First-principles data

| formula | symmetry | case | theory | remark | result | experiment |
|---|---|---|---|---|---|---|
| AuGaSTe | R3m | - | PBE+D3(BJ) | doubtful | lattice constant c 20.09 Å; mean distance from the Ga site to its first shell of neighbours 2.265 Å | - |
| infinite-layer CaCuO2 | - | (100) biaxial strain, ε = -1.5% | GGA-PBEsol | - | lattice constant c 3.106 Å; density 4.988 g/cm³; mean distance to the nearest neighbour 2.034 Å; shortest distance from Ca to its first shell of neighbours 2.441 Å; longest distance from Ca to its first shell of neighbours 2.477 Å; strain normal to the (100) plane 0.914 % | unstrained CaCuO2 (P4/mmm): a = 3.853, c = 3.177 Å (powder) |
| Sn5Si9 | R3m | uniaxially strained by +2.4% along [11-20] | GGA-PBE | - | lattice constant c 71.34 Å; density 3.861 g/cm³; mean distance to the nearest neighbour 2.477 Å; shortest distance from Si to its first shell of neighbours 2.353 Å; longest distance from Si to its first shell of neighbours 2.632 Å; mean transverse strain -0.549 % | - |
| CaZn3O4 | I-42m | uniaxially strained by +0.5% along [100] | r²SCAN | - | lattice constant c 9.075 Å; density 4.774 g/cm³; mean distance to the nearest neighbour 2.010 Å; shortest distance from Zn to its first shell of neighbours 1.974 Å; longest distance from Zn to its first shell of neighbours 1.993 Å | - |
| ordered PbS0.5Se0.5 | R-3m | (11-20) biaxial strain, ε = +1% | GGA-PBE | - | lattice constant c 21.39 Å; density 7.548 g/cm³; mean distance to the nearest neighbour 3.040 Å; shortest distance from Pb to its first shell of neighbours 3.020 Å; longest distance from Pb to its first shell of neighbours 3.122 Å; strain normal to the (11-20) plane -0.724 % | - |
| YSc2AlN4 | I-4m2 | +1.5% uniaxial strain along [100] | GGA-PBE | - | lattice constant c 8.943 Å; density 4.561 g/cm³; mean distance to the nearest neighbour 2.182 Å; shortest distance from Y to its first shell of neighbours 2.290 Å; longest distance from Y to its first shell of neighbours 2.332 Å; mean transverse strain -0.327 % | - |
| HfZr2N3 | I4/mmm | +1% biaxial strain in the (100) plane | GGA-PBEsol | - | lattice constant c 13.75 Å; density 9.448 g/cm³; mean distance to the nearest neighbour 2.255 Å; shortest distance from N to its first shell of neighbours 2.240 Å; longest distance from N to its first shell of neighbours 2.324 Å; strain normal to the (100) plane -0.672 % | - |
| scheelite-type HfGeO4 | - | uniaxially strained by -0.5% along [100] | GGA-PBE | - | lattice constant c 10.61 Å; density 8.284 g/cm³; mean distance to the nearest neighbour 1.850 Å; shortest distance from Ge to its first shell of neighbours 1.793 Å; longest distance from Ge to its first shell of neighbours 1.795 Å; mean transverse strain 0.155 % | unstrained HfGeO4 (I41/a): a = 4.862, c = 10.497 Å (diffraction) |
| nickeline (NiAs) | P63/mmc | +0.75% uniaxial strain along [11-20] | GGA-PBE | - | lattice constant c 5.040 Å; density 7.611 g/cm³; mean distance to the nearest neighbour 2.455 Å; shortest distance from As to its first shell of neighbours 2.455 Å; longest distance from As to its first shell of neighbours 2.459 Å; mean transverse strain -0.277 % | unstrained NiAs (NiAs type, P63/mmc): a = 3.6, c = 5 Å; unstrained NiAs (P63/mmc): density = 7.78 g/cm³ |
| CuSnO2 | P4mm | uniaxially strained by -1.5% along [100] | PBE+D3(BJ) | - | lattice constant c 4.074 Å; density 5.918 g/cm³; mean distance to the nearest neighbour 2.023 Å; shortest distance from Sn to its first shell of neighbours 2.249 Å; longest distance from Sn to its first shell of neighbours 2.265 Å; mean transverse strain 0.686 % | - |
| In3GaPAs3 | R3m | -1.5% uniaxial strain along [11-20] | GGA-PBEsol | - | lattice constant c 41.36 Å; density 5.356 g/cm³; mean distance to the nearest neighbour 2.539 Å; shortest distance from As to its first shell of neighbours 2.452 Å; longest distance from As to its first shell of neighbours 2.621 Å; mean transverse strain 0.434 % | - |
| TiMoN2 | P-6m2 | (10-10) biaxial strain, ε = -2% | GGA-PBEsol | - | lattice constant c 5.418 Å; density 7.605 g/cm³; mean distance to the nearest neighbour 2.111 Å; shortest distance from Ti to its first shell of neighbours 2.127 Å; longest distance from Ti to its first shell of neighbours 2.142 Å; strain normal to the (10-10) plane 1.203 % | - |
| Cu2AlGaO4 | P-3m1 | (10-10) biaxial strain, ε = -2.4% | GGA-PBE | - | lattice constant c 11.23 Å; density 5.686 g/cm³; mean distance to the nearest neighbour 1.863 Å; shortest distance from Ga to its first shell of neighbours 1.966 Å; longest distance from Ga to its first shell of neighbours 2.003 Å; strain normal to the (10-10) plane 1.728 % | - |
| Mg2ZnO3 | I4/mmm | uniaxially strained by +0.8% along [100] | GGA-PBEsol | - | lattice constant c 12.64 Å; density 4.707 g/cm³; mean distance to the nearest neighbour 2.101 Å; shortest distance from O to its first shell of neighbours 2.091 Å; longest distance from O to its first shell of neighbours 2.127 Å; mean transverse strain -0.180 % | - |
| ordered Sn0.2Ge0.8 | R3m | (010) biaxial strain, ε = -1.2% | GGA-PBE | - | lattice constant c 50.80 Å; density 5.250 g/cm³; mean distance to the nearest neighbour 2.512 Å; shortest distance from Ge to its first shell of neighbours 2.470 Å; longest distance from Ge to its first shell of neighbours 2.664 Å; strain normal to the (010) plane 0.700 % | - |
| Ba2SrTi3O9 | P4mm | +1.5% biaxial strain in the (100) plane | GGA-PBE | - | lattice constant c 12.63 Å; density 5.383 g/cm³; mean distance to the nearest neighbour 2.082 Å; shortest distance from Sr to its first shell of neighbours 2.672 Å; longest distance from Sr to its first shell of neighbours 3.007 Å; strain normal to the (100) plane -1.023 % | - |
| PbFI | P4/nmm | - | GGA-PBE | doubtful | lattice constant c 10.09 Å | a = 4.23, c = 8.77 Å |
| Hf2ZrTiN4 | R3m | uniaxially strained by +1.5% along [11-20] | GGA-PBEsol | - | lattice constant c 30.58 Å; density 10.36 g/cm³; mean distance to the nearest neighbour 2.199 Å; shortest distance from Zr to its first shell of neighbours 2.245 Å; longest distance from Zr to its first shell of neighbours 2.289 Å; mean transverse strain -0.403 % | - |
| AuBr | P42/ncm | -2.25% uniaxial strain along [100] | PBE+D3(BJ) | - | lattice constant c 12.49 Å; density 8.480 g/cm³; mean distance to the nearest neighbour 2.495 Å; shortest distance from Br to its first shell of neighbours 2.495 Å; longest distance from Br to its first shell of neighbours 2.495 Å; mean transverse strain 0.932 % | unstrained AuBr (P42/ncm): a = 4.296, c = 12.146 Å (diffraction); unstrained AuBr (phase not stated): density = 7.9 g/cm³ |
| BiNiO3 | R3c | (11-20) biaxial strain, ε = +3% | GGA-PBE | - | lattice constant c 13.82 Å; density 8.625 g/cm³; mean distance to the nearest neighbour 2.050 Å; shortest distance from Ni to its first shell of neighbours 1.958 Å; longest distance from Ni to its first shell of neighbours 2.064 Å; strain normal to the (11-20) plane -2.599 % | - |
| Fe6Co6PtNi | P4mm | -0.5% biaxial strain in the (100) plane | GGA-PBE | - | lattice constant c 20.19 Å; density 9.507 g/cm³; mean distance to the nearest neighbour 2.452 Å; shortest distance from Ni to its first shell of neighbours 2.463 Å; longest distance from Ni to its first shell of neighbours 2.471 Å; strain normal to the (100) plane 0.690 % | - |
| La2FeAlO6 | I4/m | (110) biaxial strain, ε = -1.5% | GGA-PBE | - | lattice constant c 7.641 Å | - |
| Zr2GeSiO8 | I-4 | uniaxially strained by -0.8% along [100] | GGA-PBE | - | lattice constant c 10.69 Å; density 5.473 g/cm³; mean distance to the nearest neighbour 1.798 Å; shortest distance from Si to its first shell of neighbours 1.672 Å; longest distance from Si to its first shell of neighbours 1.674 Å; mean transverse strain 0.270 % | - |
| IrCo | R-3m | +3.6% uniaxial strain along [11-20] | DFT-LDA | - | lattice constant c 12.24 Å; density 16.88 g/cm³; mean distance to the nearest neighbour 2.544 Å; shortest distance from Ir to its first shell of neighbours 2.544 Å; longest distance from Ir to its first shell of neighbours 2.706 Å; mean transverse strain -0.858 % | - |
| Sr2RuSnO6 | I4/m | (100) biaxial strain, ε = +1% | GGA-PBE | not the ground state | lattice constant c 8.277 Å; density 6.110 g/cm³; mean distance to the nearest neighbour 2.140 Å; shortest distance from Ru to its first shell of neighbours 2.000 Å; longest distance from Ru to its first shell of neighbours 2.042 Å; strain normal to the (100) plane -0.900 % | - |
| WMoS2Te2 | P-6m2 | (10-10) biaxial strain, ε = +1% | rev-vdW-DF2 | - | lattice constant c 13.34 Å; density 7.661 g/cm³; mean distance to the nearest neighbour 2.580 Å; shortest distance from W to its first shell of neighbours 2.712 Å; longest distance from W to its first shell of neighbours 2.719 Å; strain normal to the (10-10) plane -0.427 % | - |
| Na4BN2Cl | P4/mmm | - | GGA-PBEsol | doubtful | lattice constant c 9.018 Å | - |
| Ru | - | (10-10) biaxial strain, ε = +3% | GGA-PBE | - | lattice constant c 4.424 Å; density 11.70 g/cm³; mean distance to the nearest neighbour 2.705 Å; shortest distance from Ru to its first shell of neighbours 2.705 Å; longest distance from Ru to its first shell of neighbours 2.801 Å; strain normal to the (10-10) plane -1.736 % | unstrained Ru (hcp, P63/mmc): a = 2.7, c = 4.27 Å (293 K); unstrained Ru (hexagonal close packed, P63/mmc): density = 12.2 g/cm³ |
| MoWO6 | P4mm | - | GGA-PBE | doubtful | lattice constant c 4.107 Å | - |
| ordered Ge0.75Si0.25O2 | R-3 | uniaxially strained by -1.6% along [1-100] | GGA-PBEsol | - | lattice constant c 8.200 Å; density 6.209 g/cm³; mean distance to the nearest neighbour 1.842 Å; shortest distance from Ge to its first shell of neighbours 1.868 Å; longest distance from Ge to its first shell of neighbours 1.961 Å; mean transverse strain 0.405 % | - |
| ErNi2Si2 | I4/mmm | (100) biaxial strain, ε = +3% | GGA-PBEsol | - | lattice constant c 9.809 Å; density 7.575 g/cm³; mean distance to the nearest neighbour 2.422 Å; shortest distance from Ni to its first shell of neighbours 2.271 Å; longest distance from Ni to its first shell of neighbours 2.326 Å; strain normal to the (100) plane -2.745 % | unstrained ErNi2Si2 (I4/mmm): a = 3.943, c = 9.543 Å (295 K, diffraction) |
| Pb2Sn2TeSSe2 | P4/mmm | (100) biaxial strain, ε = -0.75% | r²SCAN | - | lattice constant c 36.59 Å; density 6.969 g/cm³; mean distance to the nearest neighbour 3.000 Å; shortest distance from Pb to its first shell of neighbours 2.882 Å; longest distance from Pb to its first shell of neighbours 3.198 Å; strain normal to the (100) plane 0.537 % | - |